Simulation summary

[r²SCAN+rVV10] CsNaPbO3 in C2/c: volume = 18.0 A^3/atom
[r²SCAN+D4] hexagonal GST-147 in P-3m1, trigonal: bulk modulus = 31 GPa
[r²SCAN] CoSn8 in P-62m, hexagonal: E_form = 0.18 eV per atom
[r²SCAN] Sc3Tl4 in R-3, rhombohedral: E_form = -0.25 eV per atom
[r²SCAN] Ni2PbSi in P21/c, no spin: density ρ = 9.66 g/cc, cohesive energy of the solid = 4.36 eV per atom, DOS at E_F = 0.459 per eV per atom
[PBEsol+U, of the electrons alone, at long wavelengths] FeTi2O5 in Cmcm: refractive index n = 2.488, birefringence δ = 0.088
[r²SCAN] Mn2FeSbO6 in Pc (remark: not an altermagnet): current spin polarization along the optimal direction = 0.00 %, largest altermagnetic band splitting = 0.00 eV, average altermagnetic spin splitting = 0.000 eV
[r²SCAN] Ti3Si2 in P4/mbm, tetragonal: volume = 15.1 A^3/atom
[r²SCAN] Al2TeS2 in Cc: E_form = -0.96 eV per atom
[r²SCAN+U] Na2Mn3O7 in P-1, triclinic: density ρ = 3.91 g/cc, ΔE vs. competing phases = -57 meV per atom
[r²SCAN] Ga4SbAs3 in P-43m: density ρ = 5.36 g/cc, ΔE vs. competing phases = 28 meV per atom, cohesive energy of the solid = 3.18 eV per atom
[r²SCAN] (21-33) Mn2Fe7 surface in P-3m1, trigonal: E_surf = 2.25 J/m²
[r²SCAN] MoRu7 in P-6m2, hexagonal: rigidity modulus = 195.8 GPa, Young's modulus of elasticity = 490 GPa
[r²SCAN] Mg8Pd in I4/mmm: magnetic moment = 0.00 μB per atom
[r²SCAN] Na2O in Fm-3m: E_form = -1.36 eV per atom; vs measured: formation enthalpy -99.4 kcal/mol (anti-fluorite, 298 K)
[PBEsol] GdFe2 in Fd-3m, cubic: magnetic moment = 1.37 μB per atom; vs measured: saturation moment per atom 1.2 μB (C15 Laves (MgCu2 type))
[r²SCAN] MgNi3H6 in R3, rhombohedral: volume = 6.8 A^3/atom
[r²SCAN] cryolite-type trisodium hexahydroaluminate: volume = 11.2 A^3/atom; vs measured: volume 10.59 Å³/atom (diffraction)
[r²SCAN] Nb5V in C2/m, monoclinic: magnetic moment = 0.00 μB per atom
[r²SCAN] (10-10) Tm2Mn12InSn11 surface in P-6m2, hexagonal: E_surf = 0.92 J/m²
[HSE06] BaCu4S4 in I4/m, tetragonal: computed energy gap = 0.00 eV
[r²SCAN] Ti2SiC in P63/mmc, hexagonal: magnetic moment = 0.00 μB per atom
[HSE06] CaAlO(BO3) in Ccc2, orthorhombic: computed direct gap E_g^dir = 6.59 eV
[r²SCAN] Ba2P7Br in P21/m: bulk modulus = 31 GPa